Calculated properties

## SnGeSi6 (P1), P1 order with 67% unlike pairs
GFN1-xTB (tight binding) results
energy relative to the Cm order: -0.737 meV/atom

## high tridymite (SiO$_2$), +2.4% equibiaxial strain in (0001)
AM05 results
electron effective mass: 0.99 electron masses
expt.: SiO2 (amorphous): electron mass = 0.5 m_e (film, tunnelling effective mass, thermally grown thin oxide, Fowler-Nordheim tunnelling)

## Al2InGaO6 (P-3m1), +0.75% uniaxial strain along [0001]
CHGNet 0.3.0 (machine-learned potential) results
volume: 11 Å³ per atom

## V$_3$HfO$_8$ (C2/m, #12)
PET-OMat-S (machine-learned potential) results
lowest optical phonon at the zone centre (negative if imaginary): 23.00 cm⁻¹

## Hf$_2$Ba$_2$As$_3$Br$_3$ (P$\bar{6}$m2, #187)
PET-OMat-S (machine-learned potential) results
remark: without LO-TO splitting
highest zone-center phonon: 230 cm⁻¹

## Ni$_2$AsSb (P$\bar{6}$m2, #187), at 8 GPa
DFT (PBE) results
remark: without LO-TO splitting
highest zone-center phonon: 303 cm⁻¹

## BiGaMo$_6$ (Pm$\bar{3}$, #200)
rev-vdW-DF2 results
remark: doubtful: it includes the strain energy of another functional's geometry
formation energy: 0.2 eV per atom

## Hf$_2$SrBaO$_6$ (Imm2, #44), at 20 GPa
vdW-DF-C09 results
volume: 13 Å³ per atom

## Zn$_3$Sb$_2$ (Pn$\bar{3}$m, #224)
revTPSS results
remark: doubtful
density of states within about 0.2 eV of the Fermi level: 0.284 states/eV per atom

## Pb$_2$Mo (P6$_2$22, #180)
PET-MAD-S 1.6 (machine-learned potential) results
formation energy: 0.7 eV per atom

## Al$_3$InSc$_2$N$_6$ (Cm, #8)
PET-OMat-S (machine-learned potential) results
bulk modulus: 188 GPa

## MnFeNi6 (Cmmm)
DFT (PBE) results
calculated band gap: 0.0 eV

## GeSiN$_2$O (Cc, #9), Cc ordered phase, 71% dissimilar pairs
mBJ results
calculated band gap: 5.4 eV

## ZrSi$_3$O$_8$ (Fmm2, #42), -1.5% equibiaxial strain in (100)
DFT (PBEsol) results
energy relative to the unstrained cell: 3.937 meV/atom
mean in-plane stress, positive in tension: -1.835 GPa

## TaCrS$_4$ (Cmmm, #65), uniaxial strain ∥ [010]: -0.75%
MACE-MPA-0 (machine-learned potential) results
energy relative to the unstrained cell: 0.475 meV/atom
uniaxial stress, positive in tension: -1.076 GPa

## WPBr (P$\bar{6}$m2, #187)
RPBE results
density of states within about 0.2 eV of the Fermi level: 0.835 states/eV per atom

## AlNi (Pnma, #62)
DFT-LDA results
formation energy: -0.6 eV per atom
expt.: AlNi (Pm-3m): formation enthalpy = -132.6 kJ/mol (solution calorimetry)

## AlAuO$_2$ (R$\bar{3}$m, #166)
DFT (PBEsol) results
density: 9.601 g/cm³
mean distance to the nearest neighbour: 1.966 Å
lattice constant a: 2.898 Å
lattice constant c: 18.26 Å
mean distance from the Al site to its 6 nearest neighbours: 1.922 Å

## CuMo3 (R-3m), on the lattice of CuAl3
DFT (PBE) results
remark: doubtful
density of states within about 0.2 eV of the Fermi level: 1.229 states/eV per atom
mean Fermi velocity: 2.985 10⁵ m/s

## t-VLaO$_4$, +1% equibiaxial strain in (100)
DFT (PBEsol) results
calculated band gap: 2.9 eV
expt.: unstrained VLaO4 (monoclinic monazite, P21/c): band gap = 3.5 eV (powder)

## W$_2$S$_3$Se (P$\bar{6}$m2, #187), P$\bar{6}$m2 ordered phase, 20% dissimilar pairs
PBE+D3(BJ) results
energy relative to the P-3m1 order with 20% unlike pairs: -0.003 meV/atom

## Zn$_6$SeTe$_5$ (P$\bar{3}$m1, #164)
DFT (PBEsol) results
density of states within about 0.4 eV of the Fermi level: 0.358 states/eV per atom

## rock-salt ZrN (Fm-3m), +3% biaxial strain in the (001) plane, other dimensions held
DFT (PBE) results
lowest optical phonon at the zone centre (negative if imaginary): 397.2 cm⁻¹

## SiGe2N4 (P21/m), +2.25% shear strain between [001] and [010]
HSE06@PBE results
calculated band gap: 4.2 eV